According to DFT-PBEsol, tetragonal TiCo2Ni (P4/mmm) has a volume of 11 Å³/atom.
According to LAK, ZrHf2NbN4 (Cmmm) has a density of states within about 0.2 eV of the Fermi level of 0.353 states/eV per atom.
At the WC level, triclinic BiSbO4 (P-1) (under an applied pressure of 5 GPa) (remark: doubtful: it includes the strain energy of another functional's geometry) shows an enthalpy relative to the P-4m2 structure of -265.7 meV/atom.
According to PET-OMat-S (machine-learned potential), monoclinic Zn3P2O8 (C2/c) (+2.4% axial strain in the [010] direction) has an energy relative to the unstrained cell of 1.620 meV/atom and a uniaxial stress, positive in tension of 1.615 GPa.
At the DFT-r2SCAN level, orthorhombic WMo (Cmmm) (+2% equibiaxial strain in (010), other strain components zero) shows a density of states within about 0.2 eV of the Fermi level of 0.490 states/eV per atom, a mean Fermi velocity of 7.865 10⁵ m/s, an energy relative to the unstrained cell of 24.85 meV/atom and a mean in-plane stress, positive in tension of 12.21 GPa.
At the DFT-PBEsol level, monoclinic HfSn3O8 (P2/m) (with the lattice vectors of HfTi3O8) shows a mean distance to the nearest neighbour of 2.005 Å and a mean distance from the Sn site to its 6 nearest neighbours of 2.006 Å.
According to AM05, orthorhombic MnFePtNi5 (Immm) (remark: doubtful: it includes the strain energy of another functional's geometry) has a formation energy of -0.1 eV/atom.
At the DFT-PBEsol level, cubic TiNi4Al (F-43m) (-1.6% (001) biaxial strain) shows a theoretical band gap of 0.0 eV.
According to rSCAN, K3NaS2O8 (P-3m1) (+2.4% biaxial strain in the (10-10) plane, other dimensions held) has a mean electron effective mass of 0.51 m_e.
According to DFT-r2SCAN, monoclinic In3GaN4 (Pm) (+2% axial strain in the [010] direction) has a longest distance from Ga to its first shell of neighbours of 2.052 Å and a mean transverse strain of -0.592 %.
At the DFT-PBEsol level, rhombohedral Y2MnAlO6 (R-3) (remark: doubtful: it includes the strain energy of another functional's geometry) shows a formation energy of -3.0 eV/atom.
At the DFT-PBEsol level, a free-standing 2D crystal of TiSeTe shows a work function of 5.2 eV.
According to DFT-PBEsol, CePd2Si2 (I4/mmm) (-0.8% biaxial strain in the (001) plane) has a lattice constant a of 4.099 Å, a lattice constant c of 10.07 Å, a density of 8.025 g/cm³, a mean distance to the nearest neighbour of 2.541 Å, a shortest distance from Si to its first shell of neighbours of 2.335 Å and a longest distance from Si to its first shell of neighbours of 2.455 Å. In experiments on unstrained CePd2Si2 (I4/mmm), a = 4.239, c = 9.889 Å (293 K, neutron powder diffraction).
At the PET-OMat-S (machine-learned potential) level, sulvanite-type Cu3TaSe4 (P-43m) (-1% uniaxial strain along [111]) shows a volume of 23 Å³/atom.
At the DFT-PBE level, α-quartz SiO2 (remark: doubtful) shows a hole mass (harmonic mean over directions) of 3.331 m_e.
At the PET-OMat-S (machine-learned potential) level, tetragonal Mn2PtNi5 (P4/mmm) shows a bulk modulus of 167 GPa.
According to DFT-PBEsol, rhombohedral GaAl4As5 (R3m) (with the lattice vectors of GaAl4P5) has a lowest optical phonon at the zone centre (negative if imaginary) of 41.46 cm⁻¹, a mean electronic relative permittivity of 9.570 and a long-wavelength refractive index (mean over directions) of 3.094.
At the DFT (LDA) level, monoclinic Hf3TiS8 (P2/m) (remark: doubtful: the gap is so narrow that the bands may be inverted) shows a hole mass (harmonic mean over directions) of 0.529 m_e.
According to LDA (VWN), GeSi5 (P3m1) has a theoretical band gap of 0.4 eV.
At the DFT-PBEsol level, tetragonal Bi2O2Se (I4/mmm) (+1.2% (110) biaxial strain) (remark: without LO-TO splitting) shows a highest zone-center phonon frequency of 439 cm-1.
At the MACE-MPA-0 (machine-learned potential) level, cubic Fe15Co (Pm-3m) shows a volume of 12 Å³/atom.
At the PET-OMat-S (machine-learned potential) level, monoclinic NiCu3Al3 (Cm) (remark: without LO-TO splitting) shows a highest zone-center phonon frequency of 371 cm-1.
At the DFT-PBEsol level, 8H-ZnS (P63mc) (+2.4% biaxial strain in the (0001) plane) shows a hole mass (harmonic mean over directions) of 0.369 m_e, an energy relative to the unstrained cell of 9.970 meV/atom and a mean in-plane stress, positive in tension of 3.546 GPa. Measurements on unstrained ZnS (phase not stated) find a hole mass of 0.59 m_e.
At the DFT (LDA) level, InGa2AlP4 (Cm) shows a volume of 21 Å³/atom.
According to PET-OMat-S (machine-learned potential), tetragonal HgIn2S4 (I-4) has a shear modulus (Hill average) of 15.56 GPa, a Young's modulus (Hill average) of 39.20 GPa, an elastic constant C11 of 38.04 GPa, an elastic constant C12 of 20.32 GPa, an elastic constant C13 of 21.80 GPa and an elastic constant C33 of 41.38 GPa.
At the GFN1-xTB (tight binding) level, hexagonal MoWS4 (P-6m2) (+1% (0001) biaxial strain) (remark: doubtful: it relaxed to a cell whose proportions differ from the given one's by over 8%) shows an energy relative to the unstrained cell of 2.252 meV/atom and a mean in-plane stress, positive in tension of 2.059 GPa.
According to DFT-PBEsol, a sheet of CdZnF4 has an ionization energy of 8.7 eV.
At the DFT (LDA) level, 2H-SiC (P63mc) (+1.5% biaxial strain in the (0001) plane, other dimensions held) shows a mean electron effective mass of 0.36 m_e. Experiment gives unstrained SiC (alpha, wurtzite, P63mc) an electron mass of 0.6 m_e (300 K).
According to PW91, orthorhombic Cu2FeSnSe4 (Fmm2) (-2.4% (100) biaxial strain) has a density of states within about 0.4 eV of the Fermi level of 0.409 states/eV per atom and a largest spin moment on one atom of 2.979 μB.
At the DFT-PBEsol level, TiSiO4 (F-43m) (at 2 GPa) (remark: doubtful) shows a hole mass (harmonic mean over directions) of 1.621 m_e.
At the DFT-PBEsol level, monoclinic Pt3PdSi4 (Pm) (-1.2% (100) biaxial strain) shows a lattice constant a of 5.641 Å, a lattice constant b of 3.524 Å, a lattice constant c of 5.884 Å, a density of 11.41 g/cm³, a mean distance to the nearest neighbour of 2.425 Å and a shortest distance from Pd to its first shell of neighbours of 2.430 Å.
At the TASK level, hexagonal WMo3O8 (P-6m2) shows a mean electron effective mass of 0.65 m_e.